Simulation summary

Formula; Space group; Functional; Volume [Å³ per atom]; observed
Rb2PaCl6; P-3m1; r2SCAN+rVV10; 30.1; -
RbK2H3; Immm; r2SCAN; 24.1; -
Ba5As2OS; Cmc21; r2SCAN+rVV10; 32.4; -
C14H10Cl2Cu2N4; P21/c; r2SCAN+rVV10; 10.7; -
Y4MgCu3; Pmmm; r2SCAN; 22.2; -
Cs2CdZn3F12; R-3m; r2SCAN; 16.1; -
Ir; R-3m; r2SCAN; 14.8; Ir (Fm-3m): volume 14.15 Å³/atom (diffraction)
LaPdPb; P-62m; r2SCAN; 25.0; -
La4Ga2Sn5; P2/m; r2SCAN; 28.6; -
Zr2Co5GaB2; P4/mbm; r2SCAN; 11.5; -
Nb2Ni3Zn; Fmmm; r2SCAN; 13.2; -
V2OF5; Pc; r2SCAN+U; 12.5; -
Ca2LaTi2O7; I4/mmm; r2SCAN+U; 12.4; -
LaInSn6; P4/mmm; r2SCAN; 27.4; -
NaCaTmF6; P3; r2SCAN; 11.8; -
LiYCl4; I41/a; r2SCAN; 22.5; -
Ti4MoSe4; I4/m; r2SCAN; 18.0; -
HfCoCuAl; P-3m1; r2SCAN; 14.7; -
La3InGa2; P4/mmm; r2SCAN; 28.2; -
TlH2PO3Se; Cm; r2SCAN; 15.8; -
Ba3Fe2InO8; P-3m1; r2SCAN+U; 15.9; -
NaCd2ScCl8; P2/m; r2SCAN+rVV10; 24.1; -
Sc4Cu3Ag; P4/mmm; r2SCAN; 17.7; -
Zr8Pd3In; P4/mmm; r2SCAN; 20.7; -
NaHg2Br; Cmcm; r2SCAN+rVV10; 26.9; -
SrRuPH; P4/nmm; r2SCAN; 17.2; -
CuPO3F·2H2O; P21/c; r2SCAN+rVV10; 10.0; volume 10.51 Å³/atom (293 K, diffraction)
LaPd7Cu5; Imm2; r2SCAN; 14.9; -
TlTcCl4; P-1; r2SCAN+rVV10; 26.4; -
Mg2IrZn3; R-3m; r2SCAN; 15.6; -
NaNbO3; Pna21; r2SCAN; 11.8; NaNbO3 (Pbcm): volume 11.88 Å³/atom (diffraction)
CaRuF6; P312; r2SCAN; 14.5; -